1. titanium iridium silicide (TiIrSi) (Pnma, orthorhombic): SevenNet-l3i5 (machine-learned potential) cell volume per atom 14.7 A^3/atom
2. hcp lithium (P63/mmc, hexagonal): DFT (PBEsol) (remark: doubtful) cell volume per atom 20.4 A^3/atom; vs experiment: volume = 21.34 Å³/atom (78 K, diffraction)
3. bismuth ruthenium aluminum oxide (Bi2RuAlO6) (P4/mmm, tetragonal): DFT (PBE) cell volume per atom 11.8 A^3/atom
4. rock-salt CaO (Fm-3m): PET-MAD-S 1.6 (machine-learned potential) cell volume per atom 13.8 A^3/atom; vs experiment: volume = 13.91 Å³/atom (diffraction)
5. indium aluminum antimonide (In4AlSb5) (Imm2, orthorhombic), at 1.5 GPa: DFT (PBEsol) cell volume per atom 32.5 A^3/atom
6. LaH3O3 (P63, hexagonal): DFT (PBEsol) cell volume per atom 9.7 A^3/atom
7. InB3N2As2 (R3m, rhombohedral): PET-OMat-S (machine-learned potential) cell volume per atom 12.6 A^3/atom
8. PbGe (F-43m): DFT (PBEsol) cell volume per atom 31.4 A^3/atom